{"formula": "TiNb2Si6", "sg": "C222", "xc": "r2SCAN+SOC", "electronic density of states near the Fermi level (within about 0.2 eV) [states/eV per atom]": 0.242}
{"formula": "stannite MgCu2SnSe4", "case": "neutral point defect Vac_Sn, simulation box of 32 atoms", "xc": "r2SCAN", "remark": "doubtful: the moment doesn't fit the electron count, so bands are partly filled on this k-mesh", "net magnetic moment of the simulation cell (spin only) [Bohr magnetons]": 2.587, "highest spin magnetic moment among all atomic sites [Bohr magnetons]": 0.172}
{"formula": "ScAuZnAl", "sg": "F-43m", "case": "(110) surface, 11.4 Å film", "xc": "optB88-vdW", "remark": "doubtful: it includes the strain energy of another functional's geometry", "E_surf [J m⁻²]": 1.13}
{"formula": "scheelite ScVO4", "xc": "PBEsol+U", "calculated minimum vertical band gap [eV]": 2.592, "measured": "ScVO4 (I41/amd): optical gap 3.49 eV (77 K, lowest band of the luminescence excitation spectrum)"}